How well do first-principles methods describe Sr(IO3)2·H2O (C2/c)?

Volume: calculated: r²SCAN 13.9 Å³/atom | experiment: 13.86 Å³/atom (diffraction)